Simulation summary

InS (Pnnm, #58), +1.5% uniaxial strain along [001], other dimensions held by r2SCAN meta-GGA → calculated minimum vertical band gap 2.092 eV [experiment: unstrained InS (orthorhombic, Pnnm): smallest direct gap = 2.58 eV (single crystal, 10 K, optical absorption)]
C5Cl3BrOS (P2_1/c, #14) by HSE06+D3 → calculated minimum vertical band gap 3.829 eV
ScPS4 (P-1, #2), -2.25% biaxial strain in the (001) plane by MN15 → calculated minimum vertical band gap 4.591 eV
C16H6S6 (C2/c) by HSE06+D3(BJ) → calculated minimum vertical band gap 2.426 eV, hole conductivity effective mass (directional harmonic mean) 1.293 mₑ
Na5CuO2Te (P4/mmm, #123) by HSE06 hybrid DFT → calculated minimum vertical band gap 2.842 eV
Ga8Te3Se5 (P3m1) by HSE06@PBE → calculated minimum vertical band gap 1.077 eV
C7H10Se5 (P1) by DD-r2SCANH → calculated minimum vertical band gap 3.419 eV
ordered Ga0.625Al0.375Te0.125Se0.875 (P3m1, #156) by HSEsol → calculated minimum vertical band gap 1.240 eV